Calculations on a neutral missing Se atom (VSe) (site 1 of 2) in Pt₃S₂Se₄ (#12) (supercell size: 27 atoms, reference: pure elements) with LDA (remark: doubtful: it includes the strain energy of another functional's geometry) yield an E_f of 2.3 eV. Calculations on a neutral missing Ti atom (VTi) in ZrTiNO (#160) (supercell size: 28 atoms, reference: pure elements) with r²SCAN yield an E_f of 0.7 eV. Calculations on a β-gallium sesquioxide(100) slab (6.1 Å thick) with WC yield a calculated minimum direct band gap of 1.948 eV. Measurements on bulk Ga2O3 (β, C2/m) find a smallest direct gap of 4.9 eV (ARPES). With LDA, we obtain for a sheet of TaS2 an electronic density of states near the Fermi level (within about 0.4 eV) of 0.438 states/eV per atom. Calculations on K₃Ag₆NbP₂S₁₂ (#23) with r²SCAN yield a calculated Eg of 1.4 eV. Calculations on a substitutional C impurity at the N site (CN) in Ga₂NP (#156) (1/9 substitution) with PBEsol (remark: doubtful: it includes the strain energy of another functional's geometry) yield a substitution energy of 1.8 eV. Calculations on FeMnSSe (#160) with LDA yield an electronic density of states near the Fermi level (within about 0.2 eV) of 0.645 states/eV per atom, a mean carrier speed at the Fermi energy of 2.795 10⁵ m/s, a spin polarisation near the Fermi level of 21.96 % and a largest atomic spin magnetic moment of 3.249 μB. Calculations on Sc₃TiN₄ (#221) with LDA yield an electronic density of states near the Fermi level (within about 0.4 eV) of 0.163 states/eV per atom. With PBEsol, we obtain for the (001) surface of IrCo (C2/m) (4.3 Å film) a work function of 5.4 eV. Calculations on a substitutional N impurity at the S site (NS) (site 1 of 4) in MgZn₅S₄Te₂ (#156) (8.33% N doping) with PBEsol yield a calculated width of the largest electronic gap close to EF of 0.603 eV and a calculated ε(lowest unoccupied) − ε(highest occupied) of 0.000 eV. Calculations on VCuO₄ (#74) with LDA (remark: doubtful: the average over energy may be far from the value at the Fermi level itself, and can even change the other way) yield an electronic density of states near the Fermi level (within about 0.4 eV) of 0.291 states/eV per atom. Calculations on a neutral missing Ta atom (VTa) in ZrTaB₄ (#191) (supercell size: 24 atoms) with WC yield an electronic density of states near the Fermi level (within about 0.4 eV) of 0.130 states/eV per atom. Calculations on an orthorhombic molybdenum hemicarbide(010) slab (12.0 Å thick) with LDA yield an electronic density of states near the Fermi level (within about 0.2 eV) of 0.623 states/eV per atom. Calculations on a CuAl₄(001) slab (#71) (21.1 Å thick) with r²SCAN yield an electronic density of states near the Fermi level (within about 0.2 eV) of 0.367 states/eV per atom. With PBEsol, we obtain for an α-elemental iron(110) slab (5.9 Å thick) a mean nearest-neighbor separation of 2.425 Å, a slab thickness d between the centres of the outermost atoms of 3.998 Å and a minimum atomic pair distance r_min of 2.425 Å. Calculations on 2H-gallium monosulfide with LDA yield a calculated Eg of 1.4 eV. Measurements on GaS (P63/mmc) find a band gap of 2.5 eV. With PBE, we obtain for Ag₂CuSn (#59) a lowest optical phonon frequency at Γ (imaginary shown as negative) of 49.67 cm⁻¹. Calculations on a 2D sheet of BiSbTe₃ with RPBE yield a calculated Eg of 0.8 eV. With r²SCAN+D3(BJ), we obtain for a substitutional Cd impurity at the In site (CdIn) in InGaPSb (#156) (1/9 substitution) (remark: doubtful: it includes the strain energy of another functional's geometry) a substitution energy of 0.2 eV. Calculations on N substituting for O (next to 3 Mg and 1 Zn) in MgZnO2 (P3m1) (1 in 16) with LDA yield a calculated width of the largest electronic gap close to EF of 1.161 eV and a calculated ε(lowest unoccupied) − ε(highest occupied) of 0.000 eV. Experiment gives Mg0.5Zn0.5O (alloy) a band gap of 4.5 eV (film). Calculations on MnP-type palladium monosilicide with PBEsol yield an atomic volume of 15 Å³/atom. In experiments on it, the volume is 14.65 Å³/atom (diffraction). Calculations on Ti3Ta2Nb3C4 (P3m1) with PBEsol yield a unit cell dimension a of 3.069 Å and a c lattice constant of 19.59 Å. Calculations on MoSeTe (P-3m1) with PBE yield a calculated width of the largest electronic gap close to EF of 0.456 eV and a calculated ε(lowest unoccupied) − ε(highest occupied) of 0.456 eV. Calculations on a neutral N self-interstitial (Nᵢ) in YSc₃AlN₅ (#160) (supercell size: 30 atoms, reference: pure elements) with PBE yield an E_f of 2.7 eV. Calculations on a 2D sheet of skippenite (Bi₂Se₂Te) (layer count 2) with r²SCAN yield a calculated minimum direct band gap of 0.988 eV. In the lab, bulk Bi2Se2Te (alloy, R-3m) shows a band gap of 0.25 eV (ARPES at 10-80 K). With HSE06@PBE, we obtain for a wurtzite magnesium selenide(11-20) slab (6.3 Å thick) a valence band maximum below the vacuum level of 6.7 eV. Calculations on a nickel disilicide(111) slab (#225) (12.4 Å thick) with r²SCAN (remark: doubtful: it includes the strain energy of another functional's geometry) yield a surface energy per unit area of 1.1 J/m^2. With PET-MAD-S 1.6 (machine-learned potential), we obtain for a FeB-type lanthanum monosilicide(010) slab (4.0 Å thick) a surface energy per unit area of 1.0 J/m^2. With LDA, we obtain for a 2D sheet of SnPS₃ (#148) (1L) a calculated minimum direct band gap of 1.716 eV. With PBEsol, we obtain for Ga₅AlP₃As₃ (#6) a unit cell dimension a of 6.799 Å, a b-axis length of 3.926 Å, a c lattice constant of 9.613 Å, a crystal density of 4.486 g cm⁻³, a mean nearest-neighbor separation of 2.389 Å and a β (conventional cell) of 90.03 deg. Calculations on Li₆Hf₂O₇ (#15) with PBE yield an E_form of -2.7 eV/atom. With HSE06@PBE, we obtain for a cinnabar-type mercury(II) telluride(10-10) slab (9.6 Å thick) a valence band maximum below the vacuum level of 5.2 eV. Experimentally, HgTe (F-43m) has an ionisation energy of 5.5 eV (photoelectric threshold).